formula; symmetry; functional; formation enthalpy [eV per atom]; observed
KLaSiS4; P2_1; r²SCAN+rVV10; -1.71; -
NaEuBO3; P6_3/m; r²SCAN; -2.64; -
HfO2; R-3; r²SCAN; -3.54; HfO2 (P21/c): formation enthalpy = -1145 kJ/mol (298 K, Barin thermochemical tables)
TaMoTe2Se2; P-6m2; r²SCAN+rVV10; -0.62; -
Sr3MnFeO7; I4mm; r²SCAN; -2.56; -
Sr2EuBiO6; R-3; r²SCAN+rVV10; -2.53; -
GePH; P2_13; r²SCAN; 0.07; -
Nb3RuOs2Ge3; Ima2; r²SCAN; -0.37; -
Ac2MgSb4; P-4m2; r²SCAN; -0.97; -
ordered ThTe2.5Se0.5; Pmmn; r²SCAN; -1.25; -
ScPt2Ge; P6_3/mmc; r²SCAN; -1.02; -
PbZnInF7; P1; HSE; -2.49; -